According to M11, CdSiO3 in R-3c, #167 has a calculated band gap of 10.63 eV. Experimentally, CdSiO3 (P21/c) has a band gap of 5.1 eV (powder, 10 K, synchrotron UV-VUV luminescence excitation edge).